MoTa7 (space group P4/mmm), ε_biax = +2% in the (001) plane, all other strains zero by GGA-PBEsol -> density of states within about 0.2 eV of the Fermi energy 1.272 states/eV per atom, mean biaxial stress (tension positive) 8.658 GPa
Ga3Zn4CuY2 (space group P-4m2), -2% (100) biaxial strain by r2SCAN+SOC (remark: doubtful) -> density of states within about 0.2 eV of the Fermi energy 0.306 states/eV per atom
MoFeCa2O6 (space group P4/mmm) by GGA-PBEsol (remark: doubtful) -> density of states within about 0.2 eV of the Fermi energy 0.336 states/eV per atom, near-E_F spin polarization -20.26 %, largest atomic spin magnetic moment 3.074 μ_B [lab value: MoFeCa2O6 (P21/c): ordered moment 4 μB (for Fe, neutron diffraction)]
TiBaP2 (space group R-3m), in the unit cell of BaHfP2 by HSE -> density of states within about 0.2 eV of the Fermi energy 0.122 states/eV per atom
AgWSr2O6 (space group C2/m), +3.6% strain applied along the [001] axis by AM05 -> density of states within about 0.2 eV of the Fermi energy 0.343 states/eV per atom
WMo2 (space group P-1), at 10 GPa by r²SCAN -> density of states within about 0.2 eV of the Fermi energy 0.506 states/eV per atom
Ti5Ru4Al (space group P4/mmm) by r²SCAN -> density of states within about 0.2 eV of the Fermi energy 0.495 states/eV per atom, G_Hill 100.5 GPa, Young's modulus (Voigt–Reuss–Hill average) 257.6 GPa, elastic constant C11 380.8 GPa, elastic constant C12 104.8 GPa, elastic constant C13 138.1 GPa
SrNiGa6 (space group P4/mmm) by WC -> density of states within about 0.2 eV of the Fermi energy 0.283 states/eV per atom
CoFe4Ta5 (space group P4/mmm) by LDA -> density of states within about 0.2 eV of the Fermi energy 0.947 states/eV per atom, near-E_F spin polarization 34.90 %, largest atomic spin magnetic moment 1.045 μ_B
Ga5IrU (space group P4/mmm), +0.5% strain applied along the [100] axis by PBEsol+SOC -> density of states within about 0.2 eV of the Fermi energy 0.666 states/eV per atom
Cr3GeP (space group Cmcm) by MS-PBEl -> density of states within about 0.2 eV of the Fermi energy 0.898 states/eV per atom
TiRuNi3Al3 (space group Amm2), +1.6% uniaxial strain along [100] by GGA-PBEsol -> density of states within about 0.2 eV of the Fermi energy 0.611 states/eV per atom, elastic strain energy 2.193 meV/atom, uniaxial tensile stress (negative in compression) 3.862 GPa
Al2Cu3CoHf2 (space group P3m1), -1.6% strain applied along the [11-20] axis by GAM -> density of states within about 0.2 eV of the Fermi energy 0.571 states/eV per atom, elastic strain energy 2.343 meV/atom, uniaxial tensile stress (negative in compression) -2.995 GPa
cubic strontium ferrate(IV) by r²SCAN -> density of states within about 0.2 eV of the Fermi energy 0.165 states/eV per atom, near-E_F spin polarization 16.20 %, largest atomic spin magnetic moment 3.362 μ_B [lab value: ordered moment 2.7 μB (cubic perovskite, for Fe, spiral order, near-stoichiometric oxygen)]
NiFe2B3 (space group R32) by HISS (remark: doubtful: a missing or small moment may come from starting with too little spin, or none) -> density of states within about 0.2 eV of the Fermi energy 0.199 states/eV per atom
Pt4LiCa2Ge3 (space group P-4m2) by r²SCAN -> density of states within about 0.2 eV of the Fermi energy 0.495 states/eV per atom, elastic constant C11 131.0 GPa, elastic constant C12 75.33 GPa, elastic constant C13 103.0 GPa, elastic constant C33 166.5 GPa, elastic constant C44 39.60 GPa